| formula | space group | case | theory | result | experimental value |
|---|---|---|---|---|---|
| SiO2 | P6222, hexagonal | ε_[0001] = -2.4%, uniaxial | GW (G0W0 from PBE) | theoretical direct gap Eg,dir 9.062 eV | unstrained SiO2 (P42/mnm): optical gap 8.75 eV (single crystal, 290 K, optical absorption threshold) |
| BiFeO3 | P4mm | +2.4% uniaxial strain along [110] | rev-vdW-DF2 | largest single-site spin moment (m_max) 3.667 μB; energy relative to the unstrained structure 3.944 meV/atom; stress along the uniaxial loading direction (positive for tension) 4.092 GPa | unstrained BiFeO3 (rhombohedrally distorted perovskite, R3c): ordered moment 4.11 μB (single crystal, for Fe) |
| TiTaIrNi5 | Pmm2 | -0.5% biaxial strain in the (010) plane | r²SCAN | volume 12.2 Å³/atom | - |
| C10H6Se2 | P-1, triclinic | under 0.5 GPa pressure | r²SCAN+D3(BJ) | hole eff. mass (directional harmonic avg.) 1.904 m_0 | - |
| HfZrTi2Se8 | - | 2D form, +0.5% in-plane uniaxial strain perpendicular to the shortest lattice vector | N12-SX | theoretical direct gap Eg,dir 0.641 eV | - |
| NiAs-type ScTe | P63/mmc, hexagonal | -1.5% biaxial strain parallel to (10-10) | vdW-DF3-opt1 | volume 24.5 Å³/atom | - |
| In3Ga5Se5S3 | P3m1, trigonal | -0.75% biaxial strain parallel to (0001) | HSE06+D3(BJ) | theoretical direct gap Eg,dir 1.835 eV | - |
| Cu3Sc3SiSe8 | P-4, tetragonal | - | GGA-PBEsol | theoretical bandgap energy 1.09 eV | - |